First-principles data

trigonal Bi$_2$SbSe$_3$ in P$\bar{3}$m1, Ge-on-Sb substitution (GeSb), substitution level 1/4 by LDA → density of states within about 0.4 eV of the Fermi level 0.533 states/eV per atom
monoclinic YAlSc$_4$In$_2$N$_8$ in C2/m by LDA → energy of formation -1.8 eV/atom
tetragonal NaAgO in I4/mmm, (110)-oriented surface, 13.2 Å thin film by PBEsol → electron affinity 2.5 eV
Ti$_2$SnS$_3$Se$_3$, sheet by rev-vdW-DF2 → energy of formation -0.9 eV/atom
orthorhombic K$_2$Au$_3$ in Immm, (100)-oriented surface, 9.7 Å thin film by PBEsol → surface energy 0.4 J/m2
cubic Zr$_3$Al in Pm$\bar{3}$m by PBEsol → lattice constant a 4.328 Å, density 6.159 g/cm³, mean distance to the nearest neighbour 3.060 Å, shortest distance between two atoms 3.060 Å; vs measured: a = 4.372 Å (Cu3Au type), density = 5.971 g/cm³ (X-ray density)
tetragonal Fe$_3$Co$_2$Ni in P4/mmm, neutral missing Ni atom (VNi), 24-atom supercell, referenced to the pure elements by PBEsol → defect formation energy 1.4 eV
fcc Sn, (111)-oriented surface, 16.4 Å thin film by PBE → surface energy 0.3 J/m2; vs measured: Sn (phase not stated): mean surface energy = 0.685 J/m² (at high temperature, zero creep)
3R-WS2 in R3m, sheet, 4 layers by PBE+D3(BJ) (remark: doubtful) → ionization energy 4.9 eV; vs measured: WS2 (R3m): ionisation energy = 5.74 eV (film, 1 layer)
trigonal CoRhAl in P3m1, (11$\bar{2}$0)-oriented surface, 6.7 Å thin film by PBEsol → calculated band gap 0.0 eV
delafossite CuScO$_2$ in R$\bar{3}$m by PBE → calculated smallest direct gap 2.094 eV; vs measured: optical gap = 3.88 eV (3-layer polytype, powder, UV-vis absorption spectra)
Ti3VO8 in Pm, neutral O vacancy (site 6 of 8), 24-atom cell by LDA → calculated widest gap near the Fermi level 2.257 eV, calculated gap between filled and empty levels 0.000 eV
α-MoSi$_2$ in I4/mmm by PBE (remark: doubtful: it includes the strain energy of another functional's geometry) → energy of formation -0.4 eV/atom; vs measured: formation enthalpy = -131 kJ/mol (298 K, thermochemical tables)
HfTiCl8 in P2 by PBE+D3(BJ) → static permittivity 6
Sn3GeSSe7 in Pm, sheet, 2 layers by PBE+D3(BJ) → calculated band gap 0.3 eV
RuIrSi4 in R-3m, (11-20) surface, 6.0 Å film by PBE → surface energy 1.2 J/m2
Sr2ZrPbO6 in Fm-3m by PBEsol (remark: doubtful) → hole mass (harmonic mean over directions) 1.244 m_e
pyrite-type ZnSe$_2$, (110)-oriented surface, 4.5 Å thin film by WC → electron affinity 4.2 eV
monoclinic CoP$_2$ in P2$_1$/c, (010)-oriented surface, 8.3 Å thin film by PW91 (remark: doubtful: it includes the strain energy of another functional's geometry) → surface energy 1.7 J/m2
NbC, (001) film, ~11 Å thick, outermost Nb replaced by Hf by PBEsol → density of states within about 0.2 eV of the Fermi level 0.312 states/eV per atom
rhombohedral Y$_2$Ni$_2$BiSb in R3m by PBE (remark: doubtful: the gap is so narrow that the bands may be inverted) → hole mass (harmonic mean over directions) 0.204 m_e
triclinic Ca$_4$HfSn$_3$O$_{12}$ in P$\bar{1}$ by LDA → calculated band gap 3.4 eV
ZnPbO$_2$, sheet by PBE (remark: doubtful) → ionization energy 3.9 eV
rhombohedral ordered Ge$_{0.25}$Si$_{0.75}$ in R3, neutral Ge self-interstitial (Ge$_\text{i}$), 24-atom host supercell, Si-rich regime by PBE → defect formation energy 2.8 eV